Simulation summary

We ran r²SCAN on SrAgO₂ [#12] (remark: doubtful) and found that its mean electronic dielectric constant ε_∞ is 9.105 and its n_avg (long-wavelength limit, mean over directions) is 3.017.
We ran PBEsol+U on ZnCd3Te4 [P3m1] (remark: doubtful) and found that its mean electronic dielectric constant ε_∞ is 9.361 and its n_avg (long-wavelength limit, mean over directions) is 3.060.
When MgZn4S5 [I-4] (on the lattice of MgZn4Se5) is calculated with r2SCAN+D4, the mean electronic dielectric constant ε_∞ is 5.096, the n_avg (long-wavelength limit, mean over directions) is 2.257 and the refractive index difference n_e − n_o is -0.001.
We ran GGA-PBEsol on In3Ga2P5 [I-4m2] (remark: doubtful) and found that its mean electronic dielectric constant ε_∞ is 11.28, its lattice thermal conductivity at 300 K, averaged over x, y and z is 37.53 W/(m K), its κ_L perpendicular to c at 300 K is 43.00 W/(m K), its direction-averaged lattice contribution to the thermal conductivity at 300 K with every element isotopically pure is 38.49 W/(m K) and its n_avg (long-wavelength limit, mean over directions) is 3.359.
When BaCdF₄ [#36] is calculated with r2SCAN+D3(BJ), the mean electronic dielectric constant ε_∞ is 2.374 and the n_avg (long-wavelength limit, mean over directions) is 1.541.
When CaSr₂As₂ [#164] is calculated with GGA-PBEsol (remark: doubtful), the mean electronic dielectric constant ε_∞ is 9.507 and the n_avg (long-wavelength limit, mean over directions) is 3.083.
When ScAl4P3Se3 [Pmm2] is calculated with r²SCAN (remark: doubtful), the mean electronic dielectric constant ε_∞ is 6.556 and the n_avg (long-wavelength limit, mean over directions) is 2.561.
We ran GGA-PBEsol on Na8Se3O [Pm-3m] and found that its mean electronic dielectric constant ε_∞ is 3.987, its n_avg (long-wavelength limit, mean over directions) is 1.997 and its refractive index difference n_e − n_o is 0.000.
We ran r²SCAN on LiHIBr [#8] and found that its mean electronic dielectric constant ε_∞ is 2.940 and its n_avg (long-wavelength limit, mean over directions) is 1.715.
We ran GGA-PBEsol on LaSe2 [Immm] (+0.75% biaxial strain in the (010) plane) (remark: doubtful) and found that its mean electronic dielectric constant ε_∞ is 7.779 and its n_avg (long-wavelength limit, mean over directions) is 2.789.
When Y₂HfTiN₂O₄ [#5] is calculated with GGA-PBEsol, the mean electronic dielectric constant ε_∞ is 6.694 and the n_avg (long-wavelength limit, mean over directions) is 2.587.
When BaPb₅Sr₂Ta₄O₁₈ [#174] is calculated with GGA-PBEsol, the mean electronic dielectric constant ε_∞ is 5.028, the n_avg (long-wavelength limit, mean over directions) is 2.242 and the refractive index difference n_e − n_o is -0.361.
We ran GGA-PBEsol on MoW₃O₁₂ [#75] (remark: doubtful) and found that its mean electronic dielectric constant ε_∞ is 7.319 and its n_avg (long-wavelength limit, mean over directions) is 2.705.
When CuGaC₄N₄ [#215] is calculated with GGA-PBEsol, the mean electronic dielectric constant ε_∞ is 2.892, the n_avg (long-wavelength limit, mean over directions) is 1.701 and the refractive index difference n_e − n_o is 0.000.
When NaCd₂GaSe₄ [#31] is calculated with GGA-PBEsol (remark: doubtful), the mean electronic dielectric constant ε_∞ is 6.433 and the n_avg (long-wavelength limit, mean over directions) is 2.536.
When Sb2O5 [Fdd2] (+2% biaxial strain in the (001) plane) is calculated with r2SCAN+D3(BJ)-ATM, the mean electronic dielectric constant ε_∞ is 4.063 and the n_avg (long-wavelength limit, mean over directions) is 2.016. Measurements on unstrained Sb2O5 (phase not stated) find a refractive index of 2 (mean index).
When Sc₂SbAsSe₆ [#6] is calculated with N12 (remark: doubtful), the mean electronic dielectric constant ε_∞ is 14.36 and the n_avg (long-wavelength limit, mean over directions) is 3.789.
We ran r²SCAN on Cs₃La₃TeS₅ [#8] and found that its mean electronic dielectric constant ε_∞ is 4.610 and its n_avg (long-wavelength limit, mean over directions) is 2.147.
When CsMg₄As₃ [#123] is calculated with GGA-PBEsol (remark: doubtful), the mean electronic dielectric constant ε_∞ is 7.697, the lattice thermal conductivity at 300 K, averaged over x, y and z is 2.082 W/(m K), the κ_L perpendicular to c at 300 K is 2.795 W/(m K), the direction-averaged lattice contribution to the thermal conductivity at 300 K with every element isotopically pure is 2.139 W/(m K) and the n_avg (long-wavelength limit, mean over directions) is 2.774.
When Fr₂K₂OBr₂ [#139] is calculated with GGA-PBEsol (remark: doubtful), the mean electronic dielectric constant ε_∞ is 3.197 and the n_avg (long-wavelength limit, mean over directions) is 1.788.
We ran HLE16 on SrSiAsP [#24] and found that its mean electronic dielectric constant ε_∞ is 8.244 and its n_avg (long-wavelength limit, mean over directions) is 2.871.
We ran r2SCAN+D3(BJ)-ATM on BaSrZr₂O₆ [#121] and found that its mean electronic dielectric constant ε_∞ is 4.373, its n_avg (long-wavelength limit, mean over directions) is 2.091 and its refractive index difference n_e − n_o is 0.021.
When TlCu₂NbS₄ [#40] is calculated with GGA-PBEsol, the mean electronic dielectric constant ε_∞ is 7.574 and the n_avg (long-wavelength limit, mean over directions) is 2.752.
We ran r2SCAN+D3(BJ)-ATM on MgLu₂GeO₆ [#146] and found that its mean electronic dielectric constant ε_∞ is 3.851, its n_avg (long-wavelength limit, mean over directions) is 1.962 and its refractive index difference n_e − n_o is -0.042.
We ran r²SCAN on NaBiTi2O6 [Imm2] and found that its mean electronic dielectric constant ε_∞ is 6.368 and its n_avg (long-wavelength limit, mean over directions) is 2.523. In experiments on Na0.5Bi0.5TiO3 (alloy, R3c), the refractive index is 2.346 (film, at 2066 nm, ellipsometry).
When Sr2ZnO2Br2 [C2/m] is calculated with HLE16, the mean electronic dielectric constant ε_∞ is 2.973 and the n_avg (long-wavelength limit, mean over directions) is 1.724.
When ZnAl₂SnN₄ [#82] is calculated with GGA-PBEsol (remark: doubtful: two programs disagree under PBEsol), the mean electronic dielectric constant ε_∞ is 5.833 and the n_avg (long-wavelength limit, mean over directions) is 2.415.
We ran GGA-PBEsol on MgCdHgS₃ [#44] (remark: doubtful) and found that its mean electronic dielectric constant ε_∞ is 6.469, its lattice thermal conductivity at 300 K, averaged over x, y and z is 2.611 W/(m K), its direction-averaged lattice contribution to the thermal conductivity at 300 K with every element isotopically pure is 2.659 W/(m K) and its n_avg (long-wavelength limit, mean over directions) is 2.543.
When YScCu₂O₂Te₂ [#99] is calculated with GGA-PBEsol (remark: doubtful), the mean electronic dielectric constant ε_∞ is 10.81 and the n_avg (long-wavelength limit, mean over directions) is 3.288.
When Mg₃Al₂O₆ [#160] is calculated with r2SCAN+D3(BJ)-ATM, the mean electronic dielectric constant ε_∞ is 2.944, the n_avg (long-wavelength limit, mean over directions) is 1.716 and the refractive index difference n_e − n_o is -0.022.
We ran GGA-PBEsol on CsAgCdTe2 [I-4m2] (remark: doubtful) and found that its mean electronic dielectric constant ε_∞ is 7.515 and its n_avg (long-wavelength limit, mean over directions) is 2.741.
We ran BLYP on InAlP₂ [#122] and found that its mean electronic dielectric constant ε_∞ is 9.672 and its n_avg (long-wavelength limit, mean over directions) is 3.110. As measured, InAlP2 (alloy, F-43m) has a refractive index of 2.9251 (film, at 1735.21 nm, spectroscopic ellipsometry at 1.735 µm).